{"formula": "Ge₅Se₂Te₃", "sg": "R3̄m", "case": "under an applied pressure of 2 GPa", "xc": "DFT (r2SCAN)", "volume [Å³/atom]": 24.0}
{"formula": "In₂Sb₂Se₃Te₃", "sg": "Imm2", "case": "uniaxial strain ∥ [001]: -1%", "xc": "DFT (r2SCAN)", "volume [Å³/atom]": 28.4}
{"formula": "Ge₂SSe", "sg": "Pmn2₁", "case": "under an applied pressure of 3 GPa", "xc": "optB88-vdW", "volume [Å³/atom]": 21.9}
{"formula": "Al₂BiYO₆", "sg": "I4̄2m", "xc": "SevenNet-l3i5 (machine-learned potential)", "volume [Å³/atom]": 10.7}
{"formula": "SnSiO4", "sg": "F-43m", "case": "at 1 GPa", "xc": "MACE-MPA-0 (machine-learned potential)", "volume [Å³/atom]": 22.7}
{"formula": "BaMgAs", "sg": "I4/mmm", "xc": "DFT-PBE", "volume [Å³/atom]": 32.5}
{"formula": "double perovskite CoIrSr₂O₆", "sg": "I4/m", "xc": "DFT-PBE", "volume [Å³/atom]": 12.4}
{"formula": "TiBaO₃", "sg": "Amm2", "case": "-2% (001) biaxial strain", "xc": "optB88-vdW", "volume [Å³/atom]": 12.9, "measured": "unstrained TiBaO3 (Amm2): volume = 12.85 Å³/atom (diffraction)"}
{"formula": "zinc-blende GaSb", "sg": "F-43m", "case": "+2% uniaxial strain along [001]", "xc": "DFT (r2SCAN)", "volume [Å³/atom]": 28.9}
{"formula": "Mg3Hg3Se5S", "sg": "Cm", "case": "+0.5% biaxial strain in the (001) plane", "xc": "DFT-PBE", "volume [Å³/atom]": 28.3}
{"formula": "PbHfO3", "sg": "I4/m", "case": "+2% biaxial strain in the (001) plane", "xc": "DFT-PBEsol", "volume [Å³/atom]": 17.1, "measured": "unstrained PbHfO3 (Pbam): volume = 14.10 Å³/atom (100 K, diffraction)"}
{"formula": "CuF₂", "sg": "Pbca", "case": "uniaxial strain ∥ [100]: -0.5%", "xc": "r2SCAN+rVV10", "volume [Å³/atom]": 10.7, "measured": "unstrained CuF2 (P21/c): volume = 11.45 Å³/atom (diffraction)"}